| Formula | Space group | System | experiment | Functional | Remark | Result |
|---|---|---|---|---|---|---|
| PtSeTe | No. 12 | [010], [001] shear strain component = +2.25% | - | HSE06+D3(BJ) | - | calculated band gap 0.00 eV |
| CuNi$_{4}$W | No. 216 | - | - | r2SCAN | - | formation energy 0.10 eV/atom |
| MnMo$_{3}$S$_{8}$ | No. 166 | - | - | PBEsol+DMFT | - | largest lasting moment of a d shell in the paramagnet 2.614 μB; largest instantaneous moment of a d shell 3.001 μB |
| ordered NiGa$_{0.5}$Al$_{0.5}$ | No. 123 | - | - | r2SCAN+rVV10 | - | volume 11.7 Å³/atom |
| AlCu$_{4}$InSc$_{6}$ | No. 139 | - | - | HISS | - | calculated band gap 0.00 eV |
| rock-salt zirconium nitride | No. 225 | uniaxial strain ∥ [111]: +3% | unstrained ZrN (Fm-3m): volume 11.99 Å³/atom (diffraction) | LDA | - | volume 11.7 Å³/atom |
| GaAl5N6 | P31m | - | - | PET-OMAD-S+D3(BJ) (machine-learned potential) | - | lowest optical phonon at the zone centre (negative if imaginary) 194.5 cm⁻¹; mean lattice thermal conductivity at 300 K 123.7 W/(m K); lattice thermal conductivity across the c axis at 300 K 118.5 W/(m K); lattice thermal conductivity along the c axis at 300 K 134.1 W/(m K); mean lattice thermal conductivity at 300 K with a single isotope of each element 128.1 W/(m K) |
| ordered W$_{1.5}$Mo$_{1.5}$Rh | No. 115 | - | - | PBEsol | doubtful | density of states within about 0.2 eV of the Fermi level 1.062 states/eV per atom |
| AgSnZr | No. 216 | - | - | HSE06 | without LO-TO splitting | highest zone-center phonon frequency 180 cm-1 |
| Al$_{2}$Au$_{2}$CaSr | No. 164 | - | - | BEEF-vdW | - | volume 24.4 Å³/atom |
| Mg$_{2}$O$_{3}$Zn | No. 129 | uniaxial strain ∥ [100]: +3% | - | r2SCAN | - | lattice constant c 12.54 Å; density 4.675 g/cm³; mean distance to the nearest neighbour 2.081 Å; shortest distance from Mg to its first shell of neighbours 2.069 Å; longest distance from Mg to its first shell of neighbours 2.142 Å; mean transverse strain -0.641 % |
| AuCuIn$_{4}$ | No. 123 | - | - | PBEsol | - | formation energy -0.14 eV/atom |
| I$_{4}$PbTl$_{2}$ | No. 12 | - | - | r2SCAN | - | lowest optical phonon at the zone centre (negative if imaginary) 20.82 cm⁻¹ |
| NbMo5 | P2/m | - | - | HSE06 | - | volume 15.7 Å³/atom |
| FScSe | No. 12 | +2.25% biaxial (001) strain at constant perpendicular cell length | - | GW (G₀W₀@r2SCAN) | - | calculated smallest direct gap 3.375 eV |
| zinc-blende indium antimonide | - | biaxially strained by +1.5% in the (111) plane | unstrained InSb (cubic, F-43m): a = 6.479 Å, density 5.775 g/cm³ (300 K) | r2SCAN | - | lattice constant a 6.603 Å; density 5.460 g/cm³; mean distance to the nearest neighbour 2.843 Å; shortest distance from Sb to its first shell of neighbours 2.843 Å; longest distance from Sb to its first shell of neighbours 2.865 Å; strain normal to the (111) plane -0.863 % |
| YScCSe | P-3m1 | - | - | vdW-DF | - | calculated band gap 0.00 eV |
| RhTaTiW | No. 216 | - | - | rSCAN | doubtful: it includes the strain energy of another functional's geometry | formation energy -0.39 eV/atom |
| BaPtZn2Ge | I4mm | - | - | r2SCAN | - | lattice constant a 4.473 Å; lattice constant c 10.57 Å; density 8.412 g/cm³; mean distance to the nearest neighbour 2.746 Å |
| LaO$_{6}$PZr | No. 149 | - | - | r2SCAN+D3(BJ)-ATM | - | formation energy -3.10 eV/atom |
| Ag2Ni2AsP | P4mm | - | - | PBEsol+DMFT | - | largest lasting moment of a d shell in the paramagnet 0.077 μB; largest instantaneous moment of a d shell 1.000 μB; mass enhancement of the quasiparticles 1.210 |
| BrClH$_{2}$Na$_{4}$O$_{2}$ | No. 6 | uniaxial strain ∥ [010]: -3% | - | optB88-vdW | - | calculated smallest direct gap 3.407 eV |
| Mg$_{6}$O$_{8}$Ti | No. 225 | uniaxial strain ∥ [001]: +1.5% | - | r2SCAN | without LO-TO splitting | highest zone-center phonon frequency 669 cm-1 |
| Ti3V3C4Si2 | P3m1 | on the lattice of Ti3Ta3C4Si2 | - | r2SCAN | - | phonon-limited resistivity at 300 K 42.4 μΩ cm |